DFT results

SnInK (space group F-43m); PET-MAD-S 1.6 (machine-learned potential); formation energy per atom -0.18 eV atom⁻¹
lanthanum orthoferrite (space group Pm-3m), under an applied pressure of 3 GPa; GGA-PBE; net magnetic moment μ 0.53 μ_B/atom [measured: LaFeO3 (orthorhombic perovskite, Pnma) at ambient pressure: saturation moment per atom = 0.0088 μB (single crystal, in a saturating field, weak ferromagnetic moment of canted antiferromagnet)]
MoWS2Se2, ultrathin sheet, under an in-plane biaxial strain of +0.8%; GGA-PBEsol (remark: doubtful); EA 3.89 eV
cubic cesium silver indium chloride; GGA-PBEsol (remark: without LO-TO splitting); top zone-centre optical mode 276 1/cm [measured: highest zone-centre phonon = 298 cm⁻¹ (powder, Raman spectroscopy)]
FeMnB2 (space group Pmc2_1); GGA-PBE; DOS near EF (about ±0.2 eV) 0.475 states/eV per atom; spin polarisation in the vicinity of the Fermi level -60.50 %; maximum local spin moment 1.805 μB
GaAlSc4N6 (space group C2); GGA-PBE (remark: doubtful); average electron effective mass 0.36 m0
Fe2PtNi5 (space group Pmmm); EAM (force field); V/N 11.3 Å³/atom
IrRuSi4 (space group R-3m), -0.5% (0001) biaxial strain; PW91; DOS near EF (about ±0.2 eV) 0.547 states/eV per atom